Computed values

At the PET-OMAD-S (machine-learned potential) level, VWSb4 (Cm, no. 8) shows an average volume per atom of 20.6 Å³ per atom.
According to DFT-PBEsol, Co2PdNi2 (C2/m, no. 12) has an average volume per atom of 11.3 Å³ per atom.
According to DFT (r2SCAN), Ni2In2Ge (P-3m1, no. 164) has an average volume per atom of 16.3 Å³ per atom.
According to hybrid DFT (HSE06), Ga5PAsSb3 (R3m, no. 160) has an average volume per atom of 25.9 Å³ per atom.
According to DFT (r2SCAN), Pt5Ag4 (I4/mmm, no. 139) has an average volume per atom of 16.0 Å³ per atom.
According to PET-OMat-S (machine-learned potential), Na2LiSbSe4 (I-4, no. 82) has an average volume per atom of 28.9 Å³ per atom.
According to DFT-PBEsol, ScNbO4 (Pnc2, no. 30) has an average volume per atom of 11.5 Å³ per atom.
At the r²SCAN+SOC level, Zr2InZn (P4/mmm) shows an average volume per atom of 20.1 Å³ per atom.
In the lab, P (P-1) at ambient pressure shows a volume of 26.47 Å³/atom (158 K, diffraction). According to HSE06+D3(BJ), white P (P-1, no. 2) (at 1.5 GPa) has an average volume per atom of 21.1 Å³ per atom.
At the HSEsol level, IrCu3 (P63/mmc) shows an average volume per atom of 12.1 Å³ per atom.
According to hybrid DFT (HSE06), LuGeS (P4/nmm, no. 129) has an average volume per atom of 19.8 Å³ per atom.
At the hybrid DFT (HSE06) level, Be2Cd2STe3 (Pmm2, no. 25) shows an average volume per atom of 25.9 Å³ per atom.
According to SOGGA, Hf3TaC4 (Cmmm) has an average volume per atom of 11.8 Å³ per atom.
Experimentally, Al4C3 (R-3m) has a volume of 11.42 Å³/atom (diffraction). At the DFT (LDA) level, rhombohedral Al4C3 shows an average volume per atom of 11.2 Å³ per atom.
According to r²SCAN-L, Ta3AuZn2 (P4/mmm, no. 123) has an average volume per atom of 16.4 Å³ per atom.
In experiments on unstrained AlSb (F-43m), the volume is 28.86 Å³/atom (diffraction). According to PBEsol+D3, wurtzite AlSb (P63mc, no. 186) ((0001)-plane biaxial strain: -0.75%) has an average volume per atom of 28.4 Å³ per atom.